Simulation summary

LiMgMn<sub>2</sub>Te<sub>4</sub> (I-4) was studied in DFT-r2SCAN, where its largest atomic moment equals 4.28 μB, its magnetisation equals 0.41 T, its size of the spin polarisation at Fermi level equals 100 % and its lead of parallel spins over the best other order equals 37 meV per magnetic atom.

Within DFT-r2SCAN, B<sub>3</sub>Co<sub>2</sub>NiTaW<sub>2</sub>(012) (Pnma) (without spin polarization) is found to have a work function of 4.7 eV.

Ca3Y3ScAl6Sn3O24 (R-3c) was studied in r²SCAN+rVV10, where its shear modulus equals 85 GPa and its Young's modulus equals 215 GPa.

Li<sub>17</sub>N<sub>16</sub>Zn<sub>15</sub> (I-43m) was studied in DFT-r2SCAN, where its volume equals 10 Å³ per atom.

As<sub>4</sub>Hf<sub>5</sub>(111) (Cmce) was studied in DFT-r2SCAN, where its work function equals 4.0 eV.

C<sub>12</sub>F<sub>9</sub>Hf<sub>8</sub>Zr<sub>8</sub> (P-3m1) was studied in DFT-r2SCAN, where its volume equals 13 Å³ per atom.

Within r²SCAN+rVV10, B<sub>4</sub>F<sub>8</sub>H<sub>16</sub>Si<sub>2</sub>Ti (F-43m) is found to have a density of 1.60 g/cm³, an energy above competing phases of 50 meV/atom and a cohesive energy of 3.87 eV/atom.

ScHfCuAl3 (P-3m1) was studied in DFT-r2SCAN, where its density equals 6.10 g/cm³, its energy above competing phases equals 7 meV/atom, its cohesive energy equals 4.68 eV/atom and its states at Fermi level equals 0.45 per eV per atom.

Within DFT-r2SCAN, Bi2Sn2S5 (Pnma) is found to have a net moment of 0.0 μB per atom.

Bi<sub>3</sub>LiO<sub>5</sub> (I23) was studied in DFT-PBEsol, where its bulk modulus equals 51 GPa.

Within DFT-r2SCAN, P<sub>3</sub>Pa<sub>2</sub>Rb(0001) (P-3m1) is found to have a surface energy of 0.5 J/m².

Within DFT-r2SCAN, AlGa<sub>3</sub>Ni<sub>3</sub> (I4<sub>1</sub>/acd) is found to have a shear modulus of 78 GPa and a Young's modulus of 201 GPa.

Within r²SCAN+rVV10, BiClO<sub>2</sub>Sr (I4mm) is found to have a volume of 20 Å³ per atom.

CS<sub>14</sub>(0001) (R-3m) was studied in r²SCAN+rVV10, where its surface energy equals 0.1 J/m².

Within DFT-r2SCAN, IrZr(110) (P2<sub>1</sub>/m) is found to have a work function of 4.2 eV.

HgIn<sub>2</sub>S<sub>6</sub>Ti(112) (I4<sub>1</sub>/amd) was studied in r²SCAN+rVV10, where its surface energy equals 0.4 J/m².

C<sub>3</sub>Ru<sub>2</sub>Zr<sub>2</sub> (C2/m) was studied in PBE0, where its energy of formation equals -0.5 eV per atom.

The (041) surface of Ba3NiCu2 (Cmcm) (no spin) was studied in DFT-r2SCAN, where its work function equals 2.4 eV.

CaO (P6<sub>3</sub>/mmc) was studied in r²SCAN, averaged at 300 K, over all directions, where its mean hole mass equals 1.16 mₑ.

Ga<sub>2</sub>Ru<sub>2</sub>Th(133) (Fddd) was studied in DFT-r2SCAN, where its surface energy equals 1.5 J/m².

Within DFT-HSE06, KLa<sub>4</sub>P<sub>3</sub>Te<sub>2</sub> (R-3m) is found to have an energy of formation of -1.7 eV per atom.

Within DFT-r2SCAN, Co<sub>2</sub>NiSn<sub>6</sub> (Immm) is found to have a shear modulus of 47 GPa and a Young's modulus of 122 GPa.

Within DFT-r2SCAN, La<sub>6</sub>Rh<sub>5</sub> (P-31c) is found to have a bulk modulus of 64 GPa.

ILaO (R-3m) was studied in DFT-HSE06, where its calculated band gap equals 3.4 eV. Measurements on ILaO (P4/nmm) find an optical gap of 4.82 eV (powder, diffuse reflectance edge).

Within DFT-r2SCAN, AgF<sub>2</sub>H (I4/mcm) is found to have a net moment of 0.0 μB per atom.

O<sub>4</sub>SbSc (P2<sub>1</sub>/c) was studied in G0W0 from r²SCAN, where its calculated band gap by G0W0 equals 4.69 eV.

Within a search for hops corrected in HSE06 (with a learned potential, which alone relaxed some or all structures), O<sub>6</sub>Tl<sub>3</sub>Y (Ia-3) (ion: O, by: vacancy, directions: 3) (remark: here with no correction for the supercell's size) is found to have a migration barrier for O by vacancies in all three directions, by HSE06 of 0.76 eV.

Mg<sub>3</sub>SSe<sub>2</sub> (I-4m2) was studied in r²SCAN+rVV10, where its bulk modulus equals 54 GPa.

Within DD-RSH-CAM with spin-orbit coupling, AgFSrTe (P4/nmm) is found to have a calculated band gap of 2.6 eV.

Within DFT-r2SCAN, Pd<sub>2</sub>Se<sub>4</sub>U (I4<sub>1</sub>/a) is found to have a largest atomic moment of 2.07 μB, a magnetisation of 0.15 T and a lead of parallel spins over the best other order of 1 meV per magnetic atom.

Within DFT-PBEsol, BaLa<sub>3</sub>Sr<sub>2</sub>Te<sub>6</sub> (P-4m2) is found to have a bulk modulus of 47 GPa.

Within DFT-r2SCAN, CdZnHf4N3 (P63mc) is found to have a density of 11.94 g/cm³, an energy above competing phases of 129 meV/atom, a cohesive energy of 5.93 eV/atom and a states at Fermi level of 0.33 per eV per atom.